According to r2SCAN, Ni4Pt [I4/m, #87] has an energy of formation of -0.07 eV per atom.

At the RPBE level, the (111) surface of ScMgNi4 [F-43m] shows an adsorption energy of H by RPBE of -0.67 eV, an adsorption energy of N by RPBE of -0.53 eV and an adsorption energy of H less that of N by RPBE of -0.14 eV.

Experiment gives ZrCo (Pm-3m) a density of 7.7 g/cm³. According to r2SCAN+rVV10, CrB-type zirconium cobalt has a density of 7.69 g/cm³, an energy above competing phases of 106 meV/atom, a cohesive energy of 5.69 eV/atom and a states at Fermi level of 0.69 per eV per atom.

According to r2SCAN, Li2GaAlO4 [R-3m, #166] has a volume of 8.4 Å³ per atom.

According to HSE06, ZnInBr3 [Pnma] has a calculated band gap of 2.30 eV.

At the HSE06 level, GeO2 (germanium dioxide) [Fddd, #70] shows a net moment of 0.00 μB per atom.

According to PBEsol, HfTaNbC3 [Imm2, #44] has a volume of 11.3 Å³ per atom.

At the HSE06 level, MgZn4O5 [I-4, #82] shows a net moment of 0.00 μB per atom.

According to HSE06, MgBe2P2 [P-3m1, #164] has a calculated least direct gap of 3.51 eV.

According to r2SCAN, the (010) surface of Zn8FeGa3O9N3 [P1] (remark: on the ZnO side of (010), next to O and Zn) has a barrier to splitting gaseous H2 in r2SCAN of 0.07 eV, a barrier to splitting adsorbed H2 in r2SCAN of 0.22 eV, a transition-state energy for splitting H2 in r2SCAN of 0.07 eV and an energy of H2's fragments side by side in r2SCAN of -0.36 eV.

Measurements on LaTaO4 (Cmc21) find a volume of 13.72 Å³/atom (diffraction). At the HSEsol level, LaTaO4 [P21] shows a volume of 13.4 Å³ per atom.

According to r2SCAN, Ru5OsAl7 [I4mm, #107] has a spin polarisation of the current, negative for the minority spin of 0.00 %, a lowest plasma frequency of any direction of 2.81 eV, a highest plasma frequency of any direction of 6.57 eV, a resistivity times mean free path of 9.5 10⁻¹⁶ Ω m², a resistivity times mean free path, along the best axis of 6.9 10⁻¹⁶ Ω m² and a resistivity times mean free path, along the worst axis of 37.5 10⁻¹⁶ Ω m².

At the r2SCAN level, the (110) surface of MgZrCo4 [F-43m] shows a surface energy of 2.17 J/m².

According to r2SCAN, Cs10Si4Te3 [R3m, #160] has a bulk modulus of 9 GPa.

According to r2SCAN+rVV10, the CsCuHfTe3 (011) surface [Cmcm, #63] has a surface energy of 0.40 J/m².

According to r2SCAN, ZnAl [R-3m, #166] has a shear modulus of 22 GPa and a Young's modulus of 61 GPa.

According to r2SCAN, the YCoGa (101) surface [Pnma, #62] (remark: on (101), next to Co, Ga and Y) has a barrier to splitting adsorbed N2 in r2SCAN of 0.97 eV, a transition-state energy for splitting N2 in r2SCAN of -0.45 eV and an energy of N2's fragments side by side in r2SCAN of -1.95 eV.

At the r2SCAN+rVV10 level, TbMgRhIn3 [Pmma, #51] shows a volume of 21.4 Å³ per atom.

At the r2SCAN level, the (11-2) surface of La5Al3Ti3O18 [P-1] shows a surface energy of 1.33 J/m².

At the r2SCAN level, Hf15WO32 [P1, #1] (remark: the magnetic order is undecided) shows a largest atomic moment of 0.89 μB, a magnetisation of 0.04 T and a lead of parallel spins over the best other order of 0.0 meV per magnetic atom.

According to HSE06, Ga(OH)2F [C2, #5] has a calculated least direct gap of 6.00 eV.

At the r2SCAN level, the TaNi4PtTe2 (001) surface [I4/mmm, #139] (no spin) shows a surface energy of 0.09 J/m².

According to r2SCAN+rVV10, CsNaBa2Hg2Se2S2F2 [C2/m, #12] has an energy of formation of -1.91 eV per atom.

According to HSE06, Ba2ZnH6 [P-3m1, #164] has a calculated band gap of 2.50 eV.

According to r2SCAN, the (0001) surface of Hf11N12 [R-3m] (remark: on (0001), O next to Hf, H to N) has an energy of H2O's fragments side by side in r2SCAN of -1.67 eV.

According to r2SCAN, a neutral oxygen vacancy defect (Vac_O) in Al4As6O21 [P-62c, #190] (O-rich) has a defect formation energy of 1.69 eV.

According to r2SCANh, PbGe8Si7S32 [P-4, #81] has a calculated band gap of 2.63 eV.

At the r2SCAN+U level, Mg4NiMn2FeO8 [I4/mmm, #139] shows a net moment of 0.12 μB per atom.

At the r2SCAN level, the (10-3) surface of Be2Sn3Se3S3Br4 [P2/m] shows a surface energy of 0.12 J/m².

At the r2SCAN level, the MgSc3Rh4Te4 (110) surface [P-43m, #215] (remark: on the MgScRh2Te2 side of (110), next to Mg and Rh) shows an energy of H2's fragments side by side in r2SCAN of -0.91 eV.

According to HSE06, (CO2)2(SO3) [P21, #4] has a calculated band gap of 6.24 eV.

At the r2SCAN+rVV10 level, K2La3Co8Ge8 [I4/mmm] shows a density of 6.59 g/cm³, an energy above competing phases of 57 meV/atom, a cohesive energy of 4.53 eV/atom and a states at Fermi level of 0.55 per eV per atom.